DFT results

Cs2Li3InS4 (cesium lithium indium sulfide) (P4_222) by r2SCAN meta-GGA → volume 25.1 Å³/atom
ThP2 (P4/nmm) by r²SCAN+rVV10 → volume 21.8 Å³/atom
PbTeO3 (I4mm) by rev-vdW-DF2 → volume 19.1 Å³/atom; vs measured: PbTeO3 (C2/c): volume = 17.46 Å³/atom (295 K, diffraction)
EuNbF6 (europium niobium fluoride) (P-1) by r2SCAN meta-GGA → volume 13.1 Å³/atom
CaBeF4 (I41/amd) by r²SCAN+rVV10 → volume 11.8 Å³/atom
SrPbGaF7 (strontium lead gallium fluoride) (C2/m) by r2SCAN meta-GGA → volume 14.8 Å³/atom
Bi2MgTiO6 (bismuth magnesium titanium oxide) (I4mm) by r²SCAN+rVV10 → volume 12.9 Å³/atom
GdCuSi (gadolinium copper silicide) (P-6m2) by r2SCAN meta-GGA → volume 19.2 Å³/atom